Calculated properties

At the DFT (PBEsol) level, Ba2LaZrO6 [C2/m] (at 8 GPa) (remark: without LO-TO splitting) shows a maximum zone-center phonon frequency (no LO-TO splitting) of 721 cm^-1. According to BLYP, C-type lutetium disilicate has a cell volume per atom of 13.3 Å^3/atom. In the lab, Lu2Si2O7 (C2/m) shows a volume of 12.51 Å³/atom (293 K, diffraction).